Simulation summary

Crystal	Space group	System	Functional	Result	experimental value
MgHfTa2O8	C2	uniaxial strain ∥ [001]: -0.5%	PBE	mean atomic volume 11 A^3/atom	-
2H-ZnSe	-	-	r2SCAN	mean atomic volume 23 A^3/atom	volume = 22.39 Å³/atom (diffraction)
CuTaCo2	P4/mmm	with the lattice vectors of TiTaCo2	r²SCAN+rVV10	net spin moment 0.7 μB per atom	-
double perovskite Ba2YNbO6	-	uniaxial strain ∥ [111]: +0.75%	PBE	unit cell dimension a 8.513 angstrom; ρ 5.949 g/cc; average nearest-neighbor distance ⟨dNN⟩ 2.231 angstrom; shortest Y–neighbor distance in the first coordination shell 2.248 angstrom; maximum first-shell bond length around yttrium 2.248 angstrom; strain averaged over the two transverse directions -0.221 %	unstrained Ba2YNbO6 (Fm-3m): a = 8.436 Å, density = 6.11 g/cm³
CrMnSi2	P21	uniaxial strain ∥ [010]: +2%	PBE	theoretical E_gap 0.0 eV	-
Cu2GaAlO4	P-3m1	uniaxial strain ∥ [11-20]: -0.5%	revTPSS	electron band mass 0.54 mₑ	-
LuYOsZn	F-43m	-	PBEsol+SOC	mean density of states in a window of roughly ±0.2 eV centred on EF 0.531 states/eV per atom; mean magnitude of the group velocity on the Fermi surface 5.033 10⁵ m/s	-
CoBr2	-	two-dimensional structure, uniaxial strain εxx = +2.4%, x ∥ shortest lattice vector	revPBE	IP 5.7 eV	-